When HfS (space group I41md) (-2% biaxial strain in the (001) plane) is calculated with GGA-PBEsol, the energy relative to the unstrained cell is 14.29 meV/atom and the mean in-plane stress, positive in tension is -7.041 GPa.

We ran r²SCAN on ScAgO₂ (space group P6₃/mmc, No. 194) (at 4 GPa) and found that its change in volume is -2.824 %.

We ran PET-OMAD-S (machine-learned potential) on Y₂ZnSb₄ (space group P-4m2, No. 115) and found that its volume is 25.3 Å³ per atom.

When HfTaW2C4 (space group Cmmm) (on the lattice of HfTaNb2C4) is calculated with WC, the density of states within about 0.2 eV of the Fermi level is 0.382 states/eV per atom.

When RbKZn2P2 (space group P-3m1) is calculated with HSE, the calculated band gap is 1.52 eV.

When Nb₄B₂SnSb (space group P-6m2, No. 187) is calculated with HSE, the density of states within about 0.2 eV of the Fermi level is 0.237 states/eV per atom.

When HfGeSe₄ (space group I4₁/a, No. 88) is calculated with GGA-PBEsol, the elastic constant C33 is 132.3 GPa, the elastic constant C44 is 22.91 GPa, the Poisson's ratio (Hill average) is 0.349, the longitudinal speed of sound in a polycrystal is 4.057 km/s, the transverse speed of sound in a polycrystal is 1.953 km/s and the elastic Debye temperature is 232.4 K.

When KBeSb (space group P-6m2, No. 187) is calculated with GGA-PBEsol, the hole mass (harmonic mean over directions) is 0.306 m_e, the shear modulus (Hill average) is 24.58 GPa, the Young's modulus (Hill average) is 59.39 GPa, the elastic constant C11 is 103.0 GPa and the elastic constant C12 is 26.77 GPa.

We ran HSE on hexagonal cadmium telluride (+4.5% shear strain between [11-20] and [1-100]) and found that its mean distance to the nearest neighbour is 2.832 Å, its shortest distance from Cd to its first shell of neighbours is 2.832 Å and its longest distance from Cd to its first shell of neighbours is 2.853 Å.

When K₂Ca₂BiAs (space group P4mm, No. 99) is calculated with r2SCAN+D3(BJ)-ATM, the electron effective mass is 0.23 electron masses.

We ran r2SCAN+SOC on MoPt₂ (space group Immm, No. 71) (+1.6% biaxial strain in the (100) plane, other dimensions held) and found that its density of states within about 0.2 eV of the Fermi level is 0.629 states/eV per atom, its mean Fermi velocity is 4.897 10⁵ m/s, its energy relative to the unstrained cell is 16.14 meV/atom and its mean in-plane stress, positive in tension is 10.21 GPa.

When GeTiO4 (space group Cc) (+2% biaxial strain in the (100) plane, other dimensions held) is calculated with HSE12, the calculated band gap is 6.79 eV.

We ran GGA-PBEsol on Ti₃AlC (space group Pm-3m, No. 221) and found that its volume is 14.2 Å³ per atom.

We ran r²SCAN on Zr₂ZnC (space group R-3m, No. 166) and found that its resistivity times mean free path, ρλ (in the basal plane) is 15.68 10⁻¹⁶ Ω m² and its resistivity times mean free path, ρλ (along c) is 30.61 10⁻¹⁶ Ω m².

We ran r²SCAN on ordered InP₀.₇₅As₀.₂₅ (space group P-43m, No. 215) and found that its volume is 26.4 Å³ per atom.

When PbZn₃Se₂Te₂ (space group Pm, No. 6) is calculated with GGA-PBEsol, the calculated band gap is 1.02 eV.

We ran HSE on InHHfF₆ (space group P1, No. 1) (remark: without LO-TO splitting) and found that its highest zone-center phonon is 1700 cm⁻¹.

We ran DD-r2SCANH on PbCd₄Te₅ (space group Imm2, No. 44) and found that its calculated band gap is 2.03 eV.

When NbPtAl₂ (space group P4/mmm, No. 123) (-1.5% uniaxial strain along [001]) is calculated with HISS, the density of states within about 0.2 eV of the Fermi level is 0.354 states/eV per atom and the mean Fermi velocity is 5.564 10⁵ m/s.

We ran HSE06+D3(BJ) on AuPSe₂ (space group P1, No. 1) and found that its calculated band gap is 0.00 eV.

When Nb8MoW (space group P-1) is calculated with rMS-RPBEl (remark: doubtful: it includes the strain energy of another functional's geometry), the energy of mixing from Nb4Mo and Nb4W in the I4/m structure is 0.258 meV/atom.

We ran HSE06+D3(BJ) on La₂GaSbTe₆ (space group Cm, No. 8) (remark: doubtful: this method may have relaxed the cell to another structure than the given one) and found that its volume is 33.7 Å³ per atom.

When unstrained BN (hexagonal, AA' stacking, P63/mmc) is measured, the highest zone-centre phonon is 1366 cm⁻¹ (Raman spectroscopy). We ran DFT-LDA on h-boron nitride (-0.75% uniaxial strain along [1-100]) (remark: without LO-TO splitting) and found that its highest zone-center phonon is 1413 cm⁻¹.

We ran DFT-LDA on MgAl₃ (space group Fmmm, No. 69) and found that its volume is 17.1 Å³ per atom.